{"compound": "Ba2LaTaO6", "space_group": "No. 148", "method": "DFT (PBE)", "CBM effective mass [mₑ]": 0.83}
{"compound": "YTaO4", "space_group": "No. 4", "system": "+2% biaxial strain in the (001) plane, other dimensions held", "method": "DFT (PBEsol)", "mean NN distance [Å]": 2.046, "shortest center-to-vertex distance in the Ta coordination polyhedron [Å]": 1.966, "longest Ta bond length in the first coordination shell [Å]": 2.208}
{"compound": "RbNiAlF6", "space_group": "No. 74", "method": "PBE+U", "largest local magnetic moment (spin contribution) [Bohr magnetons]": 1.840}
{"compound": "CrAu4", "space_group": "No. 87", "system": "+1% uniaxial strain along [100]", "method": "PW91", "density of electronic states g(E) within roughly 0.2 eV on either side of the Fermi level [states/eV per atom]": 0.490, "degree of spin polarisation around E_F [%]": 27.57, "largest local magnetic moment (spin contribution) [Bohr magnetons]": 3.347, "observed": "unstrained CrAu4 (Au4X structure, I4/m): ordered moment = 3.2 μB (for Cr, literature magnetic measurement)"}
{"compound": "K3Na3Bi2", "space_group": "No. 187", "method": "PET-OMat-S (machine-learned potential)", "cell volume per atom [A^3/atom]": 40}
{"compound": "SnIn2GeO6", "space_group": "P-6m2", "system": "at 16 GPa", "method": "DFT (PBE)", "remark": "doubtful", "c-axis length [Å]": 12.04}
{"compound": "LiVNCl", "space_group": "No. 187", "method": "PBE+D3(BJ)", "a-axis lattice constant [Å]": 2.935, "c-axis length [Å]": 12.12, "calculated density [g/cc]": 3.942, "mean NN distance [Å]": 2.136}
{"compound": "SrTi2Si2", "space_group": "No. 99", "method": "PET-OMat-S (machine-learned potential)", "E_form [eV per atom]": -0.2}
{"compound": "GaCrO3", "space_group": "No. 161", "system": "on the lattice of InCrO3", "method": "DFT (PBE)", "largest local magnetic moment (spin contribution) [Bohr magnetons]": 2.540}
{"compound": "ZrTa2C3", "space_group": "No. 11", "system": "-1% uniaxial strain along [001]", "method": "r2SCAN meta-GGA", "density of electronic states g(E) within roughly 0.4 eV on either side of the Fermi level [states/eV per atom]": 0.270, "E_strain [meV/atom]": 1.691, "applied uniaxial stress (σ > 0 for tension) [GPa]": -4.712}
{"compound": "anatase-type ZrO2", "space_group": "I41/amd", "method": "HSE06@PBE", "computed electronic band gap [eV]": 5.8, "observed": "ZrO2 (phase not stated): band gap = 5.8 eV (indirect)"}
{"compound": "CsRbZrF6", "space_group": "No. 164", "system": "-0.75% uniaxial strain along [1-100]", "method": "MACE-MPA-0 (machine-learned potential)", "E_strain [meV/atom]": 0.090, "applied uniaxial stress (σ > 0 for tension) [GPa]": -0.186}